Simulation summary

rhombohedral Hf2ZrSnO8 (#160); DFT-PBE; enthalpy of formation: -2.9 eV per atom
trigonal GaB5N5P (#156); DFT (LDA) (remark: doubtful: it includes the strain energy of another functional's geometry); enthalpy of formation: -0.6 eV per atom
trigonal Ge4Si5C3 (#156); SCAN (remark: doubtful: it includes the strain energy of another functional's geometry); enthalpy of formation: 0.8 eV per atom
orthorhombic RuWCN (#25); DFT-PBEsol; enthalpy of formation: 0.2 eV per atom
SnSi3C2Ge2 (R3m); r2SCAN+rVV10 (remark: doubtful: it includes the strain energy of another functional's geometry); enthalpy of formation: 0.2 eV per atom
orthorhombic scandium tantalate (ScTaO4) (#31); DFT-PBEsol; enthalpy of formation: -3.1 eV per atom
monoclinic Hg8S2Se3Te3 (#6); DFT-PBE (remark: doubtful); enthalpy of formation: -0.1 eV per atom
RbCdBr3 (Pm-3m); SevenNet-0 (machine-learned potential); enthalpy of formation: -1.3 eV per atom; vs lab value: RbCdBr3 (Pnma): formation enthalpy = -727 kJ/mol (by solution calorimetry)
hexagonal BiVS4 (#187); PBE+D3(BJ); enthalpy of formation: -0.3 eV per atom
hexagonal scandium nitride (ScN) (#194); MACE-MPA-0+D3(BJ) (machine-learned potential); enthalpy of formation: -2.0 eV per atom; vs lab value: ScN (cubic, Fm-3m): formation enthalpy = -313.8 kJ/mol (298 K)
GaAlInN3 (P3m1); PET-MAD-S 1.6 (machine-learned potential); enthalpy of formation: -0.4 eV per atom
rhombohedral NaLiNb2O6 (#146); DFT-PBEsol; enthalpy of formation: -2.6 eV per atom
rhombohedral RuCoSi4 (#166); DFT-PBE; enthalpy of formation: -0.4 eV per atom
cubic barium aluminum tantalate (Ba2AlTaO6) (#225), initially R-3; DFT-PBEsol; enthalpy of formation: -3.1 eV per atom
beta-BiI (C2/m), started as C2/m (form 1); PET-OMat-S (machine-learned potential) (remark: doubtful: it includes the strain energy of another functional's geometry); enthalpy of formation: -0.4 eV per atom; vs lab value: formation enthalpy = -13.33 kcal/mol (298 K)
trigonal GeSi3 (#156); PET-MAD-S 1.6 (machine-learned potential); enthalpy of formation: 0.0 eV per atom